Simulation summary

RuCoIr2Si8 (space group Cmmm)
functional: MACE-MPA-0 (machine-learned potential)
volume: 15 Å³ per atom

Re2C (space group P63/mmc)
functional: r²SCAN
volume: 12 Å³ per atom

Mg2Pr (space group I41/amd)
functional: GGA-PBE
volume: 28 Å³ per atom
expt.: Mg2Pr (Fd-3m): volume = 27.33 Å³/atom (diffraction)

SnPtSe4 (space group C2/m)
functional: PBE+D3(BJ)
volume: 23 Å³ per atom

NaInSi2O6 pyroxene
functional: GGA-PBE
volume: 12 Å³ per atom
expt.: volume = 11.59 Å³/atom (diffraction)

AlCo (space group P-6m2)
functional: CHGNet 0.3.0 (machine-learned potential)
volume: 12 Å³ per atom

HfZr2TiO8 (space group I-4)
functional: r²SCAN
volume: 11 Å³ per atom

TaNb2C3 (space group Immm)
functional: GGA-PBEsol
volume: 11 Å³ per atom

In2Al4Ga2As5N3 (space group Pm)
functional: PET-MAD-S 1.6 (machine-learned potential)
volume: 19 Å³ per atom

AlIn2GaAs4 (space group P-42m)
functional: PET-OMAD-S+D3(BJ) (machine-learned potential)
volume: 25 Å³ per atom

rock-salt zinc(II) oxide
functional: GGA-PBEsol
volume: 10 Å³ per atom
expt.: ZnO (P63mc): volume = 11.80 Å³/atom (diffraction)

GaBNAs (space group P-6m2)
functional: MACE-MPA-0+D3(BJ) (machine-learned potential)
volume: 15 Å³ per atom